Task: estimate the DFT-PBE result for trigonal InGa2PAs2 in No. 156.
Answer: a 4.106 Å, unit-cell edge length c 10.12 Å, crystal density 4.889 g/cm3 and avg. NN distance rNN 2.473 Å

Q: What does r²SCAN+rVV10 give for r-boron nitride in No. 160?
A: The a is 2.500 Å, the crystal density is 2.340 g/cm3 and the avg. NN distance rNN is 1.444 Å.
When it is measured, a = 2.504, c = 10.01 Å (r-BN) and the density is 2.25 g/cm³ (rhombohedral).

Task: estimate the DFT-r2SCAN result for rutile hafnium oxide.
Answer: a 4.817 Å, unit-cell edge length c 3.206 Å, crystal density 9.397 g/cm3, avg. NN distance rNN 2.078 Å and min. NN distance for Hf 2.078 Å
In experiments on HfO2 (phase not stated), the density is 10.2 g/cm³.

Q: What does DFT-PBEsol give for KCuH2O2 in C2 (at 2.5 GPa)?
A: The a is 7.016 Å, the unit-cell edge length c is 3.779 Å, the crystal density is 3.139 g/cm3, the avg. NN distance rNN is 1.395 Å and the relative volume change is -12.43 %.

Q: What does PBE+U give for rhombohedral Sr3PdVO6 in No. 167?
A: The a is 9.700 Å and the unit-cell edge length c is 11.36 Å.

Task: estimate the DFT-PBEsol result for monoclinic ScCu3In2O6 in No. 12 (+0.5% uniaxial strain along [010]).
Answer: a 11.62 Å, unit-cell parameter b 3.290 Å, unit-cell edge length c 9.484 Å, crystal density 5.801 g/cm3, avg. NN distance rNN 1.906 Å and minimum first-shell distance around O 1.817 Å

Task: estimate the DFT-PBEsol result for cubic VNiSi in No. 216 (+1.5% biaxial strain in the (111) plane).
Answer: a 5.453 Å, crystal density 5.644 g/cm3, avg. NN distance rNN 2.336 Å, minimum first-shell distance around V 2.337 Å, distance from V to its farthest first-shell neighbor 2.370 Å and out-of-plane strain normal to (111) -1.167 %

Task: estimate the DFT (LDA) result for tetragonal ScBiAl2O6 in No. 121 (at 2.5 GPa).
Answer: a 5.118 Å, unit-cell edge length c 7.381 Å, crystal density 6.939 g/cm3, avg. NN distance rNN 1.945 Å, minimum first-shell distance around O 1.845 Å and distance from O to its farthest first-shell neighbor 1.879 Å

Q: What does DFT-PBE give for hexagonal CsCdBr3 (cesium cadmium bromide) in No. 194?
A: The a is 7.893 Å, the unit-cell edge length c is 6.913 Å, the crystal density is 4.318 g/cm3 and the avg. NN distance rNN is 3.045 Å.
Experimentally, it has a = 7.681, c = 6.726 Å and a density of 4.77 g/cm³ (hexagonal).

Task: estimate the DFT (LDA) result for monoclinic Hf2CoPtSi4 in No. 6 (+3% biaxial strain in the (001) plane).
Answer: a 6.179 Å, unit-cell parameter b 3.056 Å, unit-cell edge length c 6.546 Å, crystal density 9.717 g/cm3, avg. NN distance rNN 2.448 Å and minimum first-shell distance around Hf 2.614 Å

Q: What does PBE+U give for rhombohedral LiGd4Sn15 in No. 166?
A: The a is 6.662 Å and the unit-cell edge length c is 41.38 Å.

Q: What does DFT-PBEsol give for monoclinic TaWMo6 in No. 6 (+1% biaxial strain in the (001) plane)?
A: The a is 2.760 Å, the unit-cell parameter b is 4.503 Å, the unit-cell edge length c is 10.22 Å, the crystal density is 12.34 g/cm3, the avg. NN distance rNN is 2.683 Å and the minimum first-shell distance around Ta is 2.735 Å.

Task: estimate the DFT-PBE result for rhombohedral AlGaZnO4 in No. 160 (-3% uniaxial strain along [11-20]).
Answer: a 3.182 Å, unit-cell edge length c 26.13 Å, crystal density 5.046 g/cm3, avg. NN distance rNN 1.934 Å, minimum first-shell distance around Al 1.994 Å and distance from Al to its farthest first-shell neighbor 2.151 Å

Task: estimate the DFT-PBEsol result for rhombohedral EuPbSeTe in No. 160 (+1.5% biaxial strain in the (0001) plane).
Answer: a 4.483 Å, unit-cell edge length c 21.43 Å, crystal density 7.555 g/cm3, avg. NN distance rNN 3.090 Å, minimum first-shell distance around Te 3.205 Å and distance from Te to its farthest first-shell neighbor 3.236 Å

Q: What does PBE+U give for Ba3Ti4Cr2O15 in C2?
A: The a is 16.88 Å, the unit-cell parameter b is 4.027 Å, the unit-cell edge length c is 9.296 Å and the conventional-cell β is 102.2 deg.

Q: What does DFT-PBE give for tetragonal CrNi3Tl2Se4 in No. 115 (-0.5% uniaxial strain along [001])?
A: The a is 3.925 Å, the unit-cell edge length c is 14.03 Å, the crystal density is 7.320 g/cm3, the avg. NN distance rNN is 2.580 Å, the minimum first-shell distance around Cr is 2.421 Å and the distance from Cr to its farthest first-shell neighbor is 2.775 Å.

Task: estimate the DFT-PBE result for tetragonal GeBi2Te4 in No. 119.
Answer: a 6.238 Å, unit-cell edge length c 12.28 Å, crystal density 6.957 g/cm3 and avg. NN distance rNN 3.060 Å
In the lab, GeBi2Te4 (hexagonal, R-3m) shows a density of 7.54 g/cm³ (experimental density).

Task: estimate the DFT-r2SCAN result for trigonal GeTiO4 in No. 149 (+1% biaxial strain in the (0001) plane).
Answer: a 5.629 Å, unit-cell edge length c 9.391 Å, crystal density 2.377 g/cm3, avg. NN distance rNN 1.752 Å, minimum first-shell distance around Ge 1.721 Å and distance from Ge to its farthest first-shell neighbor 1.739 Å

Task: estimate the DFT-r2SCAN result for Ag3VO4 in C2/c (-2.25% biaxial strain in the (001) plane).
Answer: a 9.855 Å, unit-cell parameter b 4.873 Å, unit-cell edge length c 10.41 Å, crystal density 6.427 g/cm3, avg. NN distance rNN 1.907 Å and minimum first-shell distance around Ag 2.161 Å
Measurements on Ag3VO4 (C2/c) find a = 10.176, b = 4.978, c = 10.214 Å (single crystal, 100 K, single-crystal X-ray diffraction, on the paper's own axes).

Task: estimate the DFT-PBEsol result for tetragonal HfTiSe4 in No. 115.
Answer: a 4.483 Å, unit-cell edge length c 6.509 Å, crystal density 6.882 g/cm3, avg. NN distance rNN 2.603 Å, minimum first-shell distance around Se 2.577 Å and distance from Se to its farthest first-shell neighbor 3.359 Å

Task: estimate the DFT-PBEsol result for tetragonal FeCu3 in No. 123 (+1.2% biaxial strain in the (001) plane).
Answer: a 3.575 Å, unit-cell edge length c 3.615 Å, crystal density 8.859 g/cm3, avg. NN distance rNN 2.528 Å, minimum first-shell distance around Fe 2.528 Å and distance from Fe to its farthest first-shell neighbor 2.542 Å

Q: What does DFT (LDA) give for trigonal SiGe3 in No. 156 (+1.5% biaxial strain in the (0001) plane)?
A: The a is 3.980 Å, the unit-cell edge length c is 12.80 Å, the crystal density is 4.652 g/cm3, the avg. NN distance rNN is 2.412 Å, the minimum first-shell distance around Ge is 2.375 Å and the distance from Ge to its farthest first-shell neighbor is 2.449 Å.

Q: What does DFT-PBE give for monoclinic HfNbGe2Si2 in No. 5 (-0.5% uniaxial strain along [010])?
A: The a is 5.051 Å, the unit-cell parameter b is 8.637 Å, the unit-cell edge length c is 5.127 Å, the crystal density is 8.062 g/cm3, the avg. NN distance rNN is 2.645 Å and the minimum first-shell distance around Hf is 2.680 Å.

Task: estimate the DFT-PBE result for trigonal GeMo3C3Sn in No. 156 (at 5 GPa).
Answer: a 3.462 Å, unit-cell edge length c 11.68 Å, crystal density 7.059 g/cm3, avg. NN distance rNN 2.082 Å, minimum first-shell distance around C 1.953 Å and distance from C to its farthest first-shell neighbor 2.203 Å